Computed values

Ag2CdSiTe4 in I-42m / DFT-r2SCAN / average volume per atom 31.5 Å3/atom
sodium calcium tin sulfide (Na2CaSnS4) in I-4 / DFT-r2SCAN / average volume per atom 28.7 Å3/atom
Sc-Ni-Al compound ScNiAl2 in Cmcm / DFT-r2SCAN / average volume per atom 15.8 Å3/atom
Mg8Cd7ZnO16 in P-1 / r²SCANh / average volume per atom 10.9 Å3/atom
thorium tantalum nitride (ThTaN3) in Pnma / r²SCAN+rVV10 / average volume per atom 13.0 Å3/atom
K2TeSe3 in P21/c / r²SCAN+rVV10 / average volume per atom 34.5 Å3/atom
Zn2GeTe4 in I-42m / r²SCAN+rVV10 / average volume per atom 30.2 Å3/atom
HgZn4Se4S in Imm2 / DFT-r2SCAN / average volume per atom 23.3 Å3/atom
Hf-Cu-Ga compound HfCuGa in P63mc / DFT-r2SCAN / average volume per atom 16.1 Å3/atom
strontium calcium oxide (SrCa3O4) in C2/m / DFT-r2SCAN / average volume per atom 14.6 Å3/atom
Hf6Nb30C36F in P-4m2, no spin / DFT-r2SCAN / average volume per atom 11.4 Å3/atom
Ca-Au compound CaAu in Cmcm / r²SCAN+rVV10 / average volume per atom 24.8 Å3/atom
ThMg2Si2 in P4/mmm / DFT-r2SCAN / average volume per atom 20.7 Å3/atom
Fe-In compound Fe4In in I4/m / DFT-r2SCAN / average volume per atom 13.6 Å3/atom
thallium magnesium telluride (Tl2MgTe2) in Ibam / DFT-r2SCAN / average volume per atom 35.5 Å3/atom
aluminum iridium oxide (Al2IrO6) in P42/mnm / DFT-r2SCAN / average volume per atom 9.5 Å3/atom
titanium tantalum carbide (TiTaC2) in R-3m / r²SCAN+rVV10 / average volume per atom 10.6 Å3/atom
Mn16TeO31 in Cm / r²SCAN+U / average volume per atom 10.0 Å3/atom
bismuth cadmium oxide (Bi4CdO8) in P-1 / DFT-r2SCAN / average volume per atom 16.9 Å3/atom
Pr2Cu5Al5 in Pmmm / DFT-r2SCAN / average volume per atom 16.9 Å3/atom
BiPuO4 in I41/amd / DFT-r2SCAN / average volume per atom 13.2 Å3/atom
Lu-Co-Cd compound Lu3Co2Cd in P4/mmm / DFT-r2SCAN / average volume per atom 19.9 Å3/atom
copper scandium telluride (Cu2ScTe3) in C2/m / r²SCAN+rVV10 / average volume per atom 24.7 Å3/atom
alpha-titanium / r²SCAN+rVV10 / average volume per atom 17.2 Å3/atom; vs observed: volume 17.66 Å³/atom (diffraction)